{"compound": "tetragonal Cs2F4V", "space_group": "I4/mmm", "system": "S at the F position (S_F) (next to 1 V), site fraction 1/20", "method": "r2SCAN meta-GGA", "remark": "not the ground state; doubtful: the run may have ended in a false, metastable or unconverged electronic or spin state", "highest spin magnetic moment among all atomic sites [Bohr magnetons]": 2.317}
{"compound": "Zr2VCo3", "space_group": "P63/mmc", "system": "(10-10) surface, 4.3 Å film", "method": "r2SCAN meta-GGA", "remark": "doubtful", "surface formation energy [J/m²]": 2.26}
{"compound": "rhombohedral Au6Co2Ga6Ni", "space_group": "R3", "method": "PET-OMat-S (machine-learned potential)", "mean atomic volume [A^3/atom]": 17.2}
{"compound": "monoclinic CuHgO2(010) surface", "space_group": "C2/m", "system": "t_film = 9.0 Å", "method": "r2SCAN meta-GGA", "total magnetic moment per atom [μB/atom]": 0.08}
{"compound": "trigonal CoPSc", "space_group": "P31m", "system": "neutral Co antisite on the Sc site (CoSc), vs. pure elements, 27 atoms/cell", "method": "DFT (PBEsol)", "formation energy [eV]": 2.39}
{"compound": "cubic CuLaMgZn", "space_group": "F-43m", "system": "Ag at the Mg position (AgMg), site fraction 1/8", "method": "r2SCAN+SOC", "energy of substitution [eV]": 0.47}
{"compound": "orthorhombic BaO3Zr", "space_group": "Imma", "system": "Bi at the Zr position (BiZr), site fraction 1/8", "method": "OFR2", "remark": "doubtful: the moment doesn't fit the electron count, so bands are partly filled on this k-mesh", "computed largest spacing between adjacent energy levels near the Fermi level [eV]": 1.169, "computed E_LUMO − E_HOMO [eV]": 0.000, "measured": "undoped BaO3Zr (cubic perovskite, Pm-3m): band gap = 4.74 eV (UV-visible transmittance)"}
{"compound": "tetragonal ScTeY(100) surface", "space_group": "P4/nmm", "system": "t_film = 8.4 Å", "method": "HLE17", "computed electronic band gap [eV]": 0.00}